According to rVV10, the neutral Se vacancy (V_{Se}) (site 1 of 8) in Pt1 Se8 Sn1 Zr2 in P3m1 (36-atom supercell, referenced to the pure elements) has a defect formation enthalpy ΔHf of 3.0 eV. At the PET-OMAD-S+D3(BJ) (machine-learned potential) level, the neutral S vacancy (V_{S}) (site 1 of 5) in Cd4 S5 Te3 Zn4 in P3m1 (48-atom supercell, referenced to the pure elements) shows a defect formation enthalpy ΔHf of 2.7 eV. At the r2SCAN+rVV10 level, a sheet of RhPoBr in C2/m (1 layer) shows an E_vac − E_VBM of 5.3 eV. According to HSE, substitutional Ba on the Y site (Ba_{Y}) in O4 W1 Y1 in C2/c (1-in-4 replacement) has a density of states within about 0.4 eV of the Fermi energy of 0.137 states/eV per atom. At the LDA level, the (11-20) surface plane of Pb1 Se2 Sn1 in R-3m (d_slab = 8.5 Å) shows an E_vac − E_VBM of 4.6 eV. According to GGA-PBEsol, Al2 W1 Zn1 in I4/mmm has a density of states within about 0.4 eV of the Fermi energy of 0.104 states/eV per atom. At the r²SCAN level, substitutional Cu on the Ni site (Cu_{Ni}) (9-fold site) in Mg1 Ni1 Sc1 in P31m (1-in-9 replacement) shows an energy of substitution of 0.2 eV. At the r²SCAN level, substitutional As on the Si site (As_{Si}) (site 1 of 3) in Ru6 Si5 Zn1 in C2/m (1-in-10 replacement) shows a density of states within about 0.4 eV of the Fermi energy of 0.253 states/eV per atom. At the GGA-PBEsol level, a thin film exposing the (10-11) face of Sn1 V1 (ca. 8 Å thick) shows a workfunction of 4.4 eV. According to HSE, the (001) surface plane of Al2 O6 Sr1 Ti1 in C2/c (d_slab = 8.3 Å) has a calculated energy gap of 4.2 eV. When undoped Sr2SnO4 (Cmce) is measured, the optical gap is 4.6 eV (roughly, at an unstated temperature, by optical absorption). According to r2SCAN+rVV10, Re substituting for Sn in Sr2SnO4 in P42/ncm (1 in 4) has a calculated largest energy gap near the Fermi level of 1.725 eV and a calculated HOMO-LUMO gap of 1.318 eV. At the HISS level, V substituting for Ti in Ti2In3 in P4/m (1 in 12) shows a density of states within about 0.4 eV of the Fermi energy of 0.299 states/eV per atom, a spin polarization near the Fermi level of -0.56 %, a total spin magnetic moment of the cell of 1.903 μB and a largest local spin magnetic moment μ_spin of 2.732 μB. At the vdW-DF3-opt2 level, Ga4 Mg1 Sr1 in P-6m2 shows a density of states within about 0.2 eV of the Fermi energy of 0.288 states/eV per atom. At the GGA-PBEsol level, the (11-20) surface plane of La1 Ni4 Sn2 Y1 in P-6m2 (d_slab = 6.5 Å) shows a specific surface energy of 1.4 J/m2. According to GGA-PBEsol, ordered Cd₀.₈Hg₀.₂Te in I-4m2 has a C13 of 35.75 GPa, a C33 of 52.38 GPa, a C44 of 19.89 GPa, a Hill-averaged Poisson ratio of 0.347, a longitudinal wave velocity of the polycrystalline aggregate of 3.107 km s⁻¹ and an aggregate shear-wave velocity VS of 1.505 km s⁻¹. According to optB88-vdW, the neutral Ag vacancy (V_{Ag}) (site 1 of 3) in Ag6 Sn1 Zn6 in C2/m (26-atom supercell, referenced to the pure elements) (remark: doubtful: it includes the strain energy of another functional's geometry) has a defect formation enthalpy ΔHf of 0.3 eV. At the OFR2 level, the neutral Cu vacancy (V_{Cu}) (10-fold site) in Cu8 Ni4 Y1 in C2/m (26 atoms/cell) shows a density of states within about 0.4 eV of the Fermi energy of 0.664 states/eV per atom. According to r²SCAN, La substituting for Eu in EuFe2Si2 in I4/mmm (1 in 5) (remark: doubtful) has a density of states within about 0.4 eV of the Fermi energy of 1.311 states/eV per atom, a spin polarization near the Fermi level of 55.91 %, a total spin magnetic moment of the cell of 43.53 μB and a largest local spin magnetic moment μ_spin of 6.721 μB. According to optPBE-vdW, a thin film exposing the (0001) face of Fe7 Ni2 (around 7 Å thick, {111} surface in the parent cubic setting) has a density of states within about 0.2 eV of the Fermi energy of 1.246 states/eV per atom, a spin polarization near the Fermi level of -60.74 % and a largest local spin magnetic moment μ_spin of 2.746 μB. According to GGA-PBEsol, a thin film exposing the (110) face of Cu1 Sc1 Se2 (ca. 11 Å thick, in the ordered crystal's own setting) has a cell parameter a of 6.596 Å, a lattice constant b of 7.284 Å, a mean nearest-neighbour distance of 2.408 Å and a z_max − z_min of the atomic positions of 10.41 Å. At the LDA level, the (001) surface of NbIr2 in I41/amd (12.0 Å film) shows a density of states within about 0.2 eV of the Fermi energy of 0.750 states/eV per atom. At the r²SCAN level, substitutional Ta on the Y site (Ta_{Y}) in ThSi2-type YSi₂ in I4₁/amd (1-in-10 replacement) shows an energy of substitution of 3.2 eV. At the r²SCAN level, As1 Au1 C2 Mn4 in P-6m2 shows a net magnetic moment μ of 1.3 Bohr magnetons per atom. At the r²SCAN level, the (010) surface plane of Cl3 F1 K2 V1 in Immm (d_slab = 4.9 Å) (remark: not the ground state) shows a specific surface energy of 0.3 J/m2. According to GGA-PBEsol, a neutral Ta vacancy (site 3 of 3) in Ta6Nb2CN3 in P2/m (24-atom cell) has a density of states within about 0.4 eV of the Fermi energy of 0.430 states/eV per atom. According to rVV10, a two-dimensional (2D) nanosheet of Sb6 Se1 Te8 in C2/m (number of layers: 1) has an E_vac − E_VBM of 5.2 eV. According to HSE03, substitutional Cd on the Ti site (Cd_{Ti}) in Si2 Ti1 in P3₂12 (1-in-9 replacement) has a density of states within about 0.4 eV of the Fermi energy of 0.302 states/eV per atom. At the r2SCAN+rVV10 level, a neutral Ni antisite on the N site (Ni_{N}) in La2 N2 Ni1 in I4/mmm (25 atoms/cell) shows a density of states within about 0.4 eV of the Fermi energy of 0.304 states/eV per atom. At the WC level, substitutional Au on the Pt site (Au_{Pt}) in C15 LaPt₂ in Fd-3m (1-in-16 replacement) shows a density of states within about 0.4 eV of the Fermi energy of 0.519 states/eV per atom. According to r²SCAN, the neutral Hf vacancy (V_{Hf}) in Ag1 Hf1 Zr1 in P4/nmm (24 atoms/cell) has a mean outward NN displacement Δr around the defect of -0.007 Å and a maximum host-atom displacement of 0.068 Å. According to r2SCAN+rVV10, the neutral Cl vacancy (V_{Cl}) (site 2 of 2) in Ag1 Cl6 Na2 Pb1 in R3 (30-atom supercell, referenced to the pure elements) has a defect formation enthalpy ΔHf of 1.0 eV. According to AM05, the neutral Cs vacancy (V_{Cs}) in Cd1 Cs1 Cu1 Se2 in C2/m (30 atoms/cell) has a calculated largest energy gap near the Fermi level of 1.656 eV and a calculated HOMO-LUMO gap of 0.000 eV.